Computed values

Formula & Space group & Method & Calculated band gap [eV] & expt. \\
\hline
KCaP & P4/nmm & HSEsol & 2.42 & - \\
CsInSn2S6 & P-31m & HSE06 & 2.58 & CsInSn2S6 (layered SnS2-derived, trigonal, R-3m): band gap = 2.47 eV (powder, 300 K, UV-Vis diffuse reflectance) \\
Mn6Sb2Se3 & R3m & HSE06 & 0.00 & - \\
CsRb2KS4 & P3m1 & HSE06 & 2.64 & - \\
Mn4Al & P2_13 & r2SCAN & 0.00 & - \\
LiCaTaS4 & I-4 & r²SCANh & 2.51 & - \\
K4MgZnSn2 & C2/m & HSE06 & 0.53 & - \\
Pd3S4Br2 & C2/m & optB86b-vdW & 0.31 & - \\